Computed values

GaAlO$_{3}$ (Cm) (biaxially strained by +1.5% in the (100) plane, cell otherwise fixed) was studied in PBEsol, where its computed band gap equals 2.88 eV. Measurements on GaAlO3 (alloy, R-3c) find a band gap of 6.45 eV (film, XPS energy-loss onset).